Simulation summary

GGA-PBEsol run on HfWO5 (Pm) (remark: doubtful: the average over energy may be far from the value at the Fermi level itself, and can even change the other way) finished: N(E) within ~0.4 eV of EF = 0.024 states/eV per atom
GGA-PBEsol run on IrTi3Si4 (Pm), Ge_Si defect (site 1 of 4), 1 out of 16 finished: substitution energy E_sub = 0.5 eV
GGA-PBEsol run on cesium hexabromoplatinate, (110) film, thickness ≈ 8 Å finished: E_vac − E_VBM = 6.4 eV
LDA run on WCrTi4N6 (C2/m) finished: theoretical band-gap energy = 0.0 eV
PET-MAD-S 1.6 (machine-learned potential) run on scheelite-type lead tungstate (I41/a), (001) surface, 6.0 Å thick film finished: E_surf = 0.3 J/m2
rev-vdW-DF2 run on 3R-molybdenum diselenide, sheet, 1 ML finished: formation energy per atom = -0.6 eV per atom
r²SCAN+rVV10 run on TaNb3O10 (Pm) (remark: doubtful: it includes the strain energy of another functional's geometry) finished: excess enthalpy over a mechanical mixture of Pbam Ta2O5 and Pbam Nb2O5 = 0.790 meV per atom
HSE06@PBE run on CsCNO (Pnma), (001) surface, 11.2 Å film finished: theoretical band-gap energy = 5.7 eV
r²SCAN run on CrSb2 (Pnnm), (010) surface, 13.8 Å film (remark: not the ground state) finished: E_vac − EF = 4.8 eV
PBE+D3(BJ) run on antimony tribromide (C2/m), sheet, 2-layer finished: theoretical direct band gap = 2.408 eV
GGA-PBE run on BaAl2Si2 (Pnma) finished: average volume per atom = 24 Å³/atom [measured: volume = 23.16 Å³/atom (298 K, diffraction)]
GGA-PBEsol run on lanthanum yttrium oxide (P3m1), (11-20) surface, 5.7 Å thick film finished: E_vac − E_CBM = 1.4 eV
rSCAN run on titanium dioxide-II (Pbcn), Va_O× defect, 24-site supercell, μ_O at the O-rich limit (remark: doubtful: it includes the strain energy of another functional's geometry) finished: ΔEf = 5.9 eV
GGA-PBE run on fcc Fe (Fm-3m), (110) surface, 7.4 Å film finished: N(E) within ~0.2 eV of EF = 1.396 states/eV per atom, electron spin polarization in an energy window around EF = -1.88 %, maximum spin magnetic moment on a single atom = 2.830 Bohr magnetons
GGA-PBEsol run on ordered Sc0.25Al0.75N (Pm) finished: unit-cell parameter a = 5.031 angstrom, unit-cell parameter b = 3.206 angstrom, lattice constant c = 5.614 angstrom, β angle of the conventional unit cell = 90.30 °
GGA-PBEsol run on half-Heusler AuMnSb, Cr_Mn defect, 1 out of 8 (remark: not the ground state) finished: unit-cell parameter a = 6.344 angstrom, mean distance between the dopant and its 4 nearest neighbours = 2.786 angstrom, relative change in mean atomic volume = 0.166 %
PET-MAD-S 1.6 (machine-learned potential) run on ordered TiSi0.5Ge0.5 (P2/m), (110) surface, 4.5 Å thick film finished: E_surf = 1.3 J/m2
HSE06@PBE run on BiSb5Se2Te7 (Cm), sheet, 1 ML finished: theoretical band-gap energy = 1.0 eV
LDA run on chalcopyrite copper indium diselenide (I-42d), Si_In defect, 1 out of 8 (remark: doubtful: it includes the strain energy of another functional's geometry) finished: substitution energy E_sub = 1.5 eV
GGA-PBEsol run on TaAgS3 (Cmcm), P_S defect (4-fold site), 1 out of 18 finished: substitution energy E_sub = 1.4 eV
r²SCAN run on NaCl-type tin selenide, Bi_Sn defect, dopant: Bi, 25% finished: unit-cell parameter a = 6.057 angstrom, mean distance between the dopant and its 6 nearest neighbours = 3.028 angstrom, relative change in mean atomic volume = 1.926 %
PBE+D3(BJ) run on TaMoSe2S2 (P-6m2), Sb_Ta defect, dopant: Sb, 25% finished: unit-cell parameter a = 3.297 angstrom, lattice constant c = 12.50 angstrom, mean distance between the dopant and its 6 nearest neighbours = 2.751 angstrom, relative change in mean atomic volume = 1.876 %
HSE06@PBE run on tungsten dichloride dioxide (Pmc21), sheet, 2-layer finished: theoretical direct band gap = 3.333 eV [measured: bulk WO2Cl2 (Cc): band gap = 2.8 eV (UV-vis diffuse reflectance)]
GGA-PBEsol run on hexagonal GaMn3, (0001) surface, 4.2 Å thick film (remark: doubtful: the cells may be in different spin or electronic states, so their differences needn't come from the stated change) finished: N(E) within ~0.2 eV of EF = 1.472 states/eV per atom
WC run on ScN, (001) film, about 14 Å thick, with In for the outermost Sc finished: E_vac − E_VBM = 4.1 eV
GGA-PBE run on Si2N2O (Cmc21), Ga substituting for Si, 1 in 12 finished: substitution energy E_sub = 4.1 eV
GGA-PBE run on ordered Hf0.5Ti0.5N (P-6m2), (11-20) surface, 7.6 Å thick film finished: E_vac − EF = 3.8 eV
MACE-MPA-0 (machine-learned potential) run on silica (Cc), (010) surface, 13.2 Å thick film finished: E_surf = 1.7 J/m2 [measured: SiO2 (phase not stated): mean surface energy = 0.287 J/m² (surface free energy in vacuo)]
r²SCAN run on L12 Co3Ta (Pm-3m), Nb_Ta defect, 1 out of 8 finished: substitution energy E_sub = 0.3 eV
PBE+D3(BJ) run on monoclinic molybdenum ditelluride, sheet, 2-layer finished: energy of cleavage = 0.6 J/m2
LAK run on ordered GeS0.5Se0.5 (P21/m) finished: directionally averaged hole effective mass (harmonic mean) = 0.563 m_e
r²SCAN run on Li4Se3S (P3m1) finished: electron effective mass m* = 0.36 m_e